DFT results

## Sr3In2O5Se (space group P4/mmm, #123)
DFT-PBEsol results
formation energy: -2.12 eV per atom

## Ge2S5 (space group C2/m, #12)
DFT-PBEsol results
formation energy: -0.04 eV per atom

## TiPtO4 (space group P2/m)
RPA@r2SCAN results
remark: doubtful: it includes the strain energy of another functional's geometry
formation energy: -1.84 eV per atom

## KHgF3 (space group Pm-3m)
vdW-DF3-opt2 results
formation energy: -1.99 eV per atom

## Pb3SiO5 (space group I4/mcm, #140)
hybrid DFT (HSE06) results
formation energy: -1.62 eV per atom

## Cd8SeTe7 (space group R3m, #160)
DFT-PBEsol results
formation energy: -0.39 eV per atom

## Fe5IrSi2 (space group P-4m2)
SevenNet-l3i5 (machine-learned potential) results
formation energy: -0.43 eV per atom

## InSc3N3Sb (space group P3m1, #156)
rev-vdW-DF2 results
formation energy: -1.23 eV per atom

## Pd2CoIn (space group P4/mmm, #123)
hybrid DFT (HSE06) results
formation energy: -0.56 eV per atom

## W3Nb3Pt2 (space group Pmm2)
DFT (LDA) results
formation energy: -0.21 eV per atom

## Mg3Y2Co2 (space group Cmmm, #65)
BEEF-vdW results
formation energy: -0.13 eV per atom

## BiSnPS6 (space group R3, #146)
LAK results
remark: doubtful: it includes the strain energy of another functional's geometry
formation energy: -0.18 eV per atom

## AgInTe2 (space group Amm2)
DFT-PBEsol results
formation energy: -0.16 eV per atom
expt.: AgInTe2 (I-42d): formation enthalpy -115 kJ/mol (at 298 K, by electromotive force measurements)

## VNi (space group Amm2, #38)
hybrid DFT (HSE06) results
remark: doubtful: it includes the strain energy of another functional's geometry
formation energy: 0.00 eV per atom

## In7P2AsSb4 (space group R3m)
MS1 results
remark: doubtful: it includes the strain energy of another functional's geometry
formation energy: -0.13 eV per atom

## Cu3CoPtNi (space group P4mm, #99)
SevenNet-l3i5 (machine-learned potential) results
formation energy: 0.03 eV per atom

## Ag2Zn3Tl3 (space group R32, #155)
vdW-DF-cx results
formation energy: 0.18 eV per atom

## Fe2AlGe (space group I4/mmm, #139)
vdW-DF2 results
remark: doubtful: it includes the strain energy of another functional's geometry
formation energy: -0.01 eV per atom

## InGa4PAs4 (space group R3m, #160)
hybrid DFT (HSE06) results
formation energy: -0.43 eV per atom

## BaPbAs (space group P21/m)
DFT (LDA) results
remark: doubtful: it includes the strain energy of another functional's geometry
formation energy: -0.62 eV per atom

## TiIr2 (space group Cmmm)
DFT-PBEsol results
formation energy: -0.79 eV per atom

## Y3PdIn5 (space group P-62m)
DFT (LDA) results
remark: doubtful: it includes the strain energy of another functional's geometry
formation energy: -0.71 eV per atom

## Co3NiCu2 (space group Amm2, #38)
MACE-MPA-0 (machine-learned potential) results
formation energy: 0.11 eV per atom

## Mo4Mn5CrCo2 (space group C2/m, #12)
DFT (LDA) results
remark: doubtful: it includes the strain energy of another functional's geometry
formation energy: -0.09 eV per atom

## RbPH (space group P1, #1)
BEEF-vdW results
formation energy: -0.33 eV per atom

## Ca2Ni6SnC (space group R-3m, #166)
N12 results
remark: doubtful: it includes the strain energy of another functional's geometry
formation energy: -0.22 eV per atom

## Au2TeS (space group Cmc21, #36)
MACE-MPA-0 (machine-learned potential) results
formation energy: 0.04 eV per atom

## MnIrCoSn (space group F-43m, #216)
MACE-MPA-0 (machine-learned potential) results
formation energy: -0.15 eV per atom

## LaHgGa (space group P63/mmc, #194)
DFT-PBEsol results
formation energy: -0.60 eV per atom

## MnFe5Ga6 (space group Immm)
DFT-PBEsol results
remark: not the ground state
formation energy: -0.11 eV per atom

## AuCuBi2O2Se2 (space group P-4m2, #115)
TM results
formation energy: -0.66 eV per atom

## InB6As7 (space group R3, #146)
DFT (r2SCAN) results
formation energy: 0.01 eV per atom